Calculated properties

* gray As in R-3m: r2SCAN+D3(BJ) volume per atom 22 Å3/atom; vs observed: volume 21.33 Å³/atom (78 K, diffraction)